According to PBEsol, delta′-NbN has an atomic volume of 11 Å³ per atom. Experiment gives it a volume of 10.55 Å³/atom (diffraction).
According to MS2, YInN₂ (I4₁/amd) has a harmonic mean of the directional hole effective masses of 0.624 m₀.
According to PBEsol, ZnSiN2 (R3m) has a conduction-band effective mass of 0.22 m₀.
At the PBE level, HfSiO₄ (I4₁/amd) (+1.2% uniaxial strain along [100]) shows a harmonic mean of the directional hole effective masses of 2.347 m₀, a ΔE vs. the undeformed cell of 1.664 meV per atom and a σ_uniaxial (tensile > 0) of 3.981 GPa.
At the PBEsol level, CdCoO₂ (P4̄m2) (remark: not the ground state) shows a B0 of 126 GPa.
According to PET-OMat-S+D3(BJ) (machine-learned potential), Sn₇ZnO₈ (Pmm2) (-1.5% biaxial strain in the (001) plane) has an atomic volume of 17 Å³ per atom.
According to MACE-MPA-0 (machine-learned potential), TaNiAl2 (I4/mmm) (remark: doubtful: it relaxed to a cell whose proportions differ from the given one's by over 8%) has a lowest zone-centre optic mode frequency (negative when imaginary) of 111.6 cm^-1.
At the PET-OMat-S (machine-learned potential) level, CoAl₄ (I4/m) (-0.8% uniaxial strain along [001]) shows an atomic volume of 14 Å³ per atom.
According to PBE, GeSi₂O₆ (C2) (-0.75% biaxial strain in the (001) plane) has a maximum first-shell bond length around silicon of 1.637 Å and an out-of-plane strain normal to (001) of 0.276 %.
At the r2SCAN level, Sn₂GeSi₇ (R3m) (-1.5% biaxial strain in the (0001) plane) shows an a of 3.960 Å, a c lattice constant of 49.71 Å, a theoretical density of 3.740 g cm⁻³, an avg. NN distance rNN of 2.389 Å, a shortest bond length from Ge to its first coordination sphere of 2.416 Å and a maximum first-shell bond length around germanium of 2.640 Å.
According to MEAM (force field), CoCu (Fd-3m) has a B0 of 196 GPa.
According to LDA, HfS₂ (Pca2₁) has a conduction-band effective mass of 0.79 m₀.
According to PBE+U, Y₂FeSbO₇ (Imma) has an enthalpy of formation of -2.9 eV atom⁻¹.
According to PBE, Sr2ScNbO6 (Pmm2) has a theoretical bandgap of 1.6 eV.
At the PBE level, LaBiGa₂O₆ (P4/mmm) (at 10 GPa) shows a theoretical lowest direct bandgap of 3.000 eV.
At the WC level, Ni₂AuAg (Pmm2) (-3% uniaxial strain along [100]) shows an average DOS within approximately ±0.2 eV of the Fermi level of 1.158 states/eV per atom, a mean magnitude of the group velocity on the Fermi surface of 2.426 10⁵ m/s, a spin polarisation near the Fermi level of -57.41 % and a maximum site-projected spin moment of 0.359 Bohr magnetons.